At the r2SCAN+U level, FeCrO2(OH)2 (Pm) shows a B0 of 160 GPa. At the r2SCAN+rVV10 level, LiNbO3 (P2_1/m) shows a B0 of 107 GPa. Measurements on LiNbO3 (R3c) find a bulk modulus of 112 GPa. At the r2SCAN+rVV10 level, Bi2O3 (Pnma) shows a B0 of 30 GPa. In the lab, Bi2O3 (alpha, monoclinic, P21/c) shows a bulk modulus of 85.4 GPa (powder, 300 K, high-pressure synchrotron XRD). According to DFT-r2SCAN, K2Ba4W2O11 (P1) has a B0 of 61 GPa. According to r2SCAN+rVV10, Na3Ni10O20 (Pmma) has a B0 of 75 GPa. At the DFT-PBE level, tetragonal Mg2CoH5 shows a B0 of 71 GPa. According to DFT-r2SCAN, ScCuZnP2 (P3m1) has a B0 of 106 GPa. According to r2SCAN+rVV10, KCdAs (P4/nmm) has a B0 of 33 GPa. At the r2SCAN+rVV10 level, KHf3Te6 (P-31m) shows a B0 of 22 GPa. At the DFT-r2SCAN level, CsRhO2 (C2/m) shows a B0 of 36 GPa. At the DFT-PBE level, CeNiAl4 (Cmcm) shows a B0 of 91 GPa. At the r2SCAN+rVV10 level, RbMnTe2 (I-4m2) shows a B0 of 25 GPa.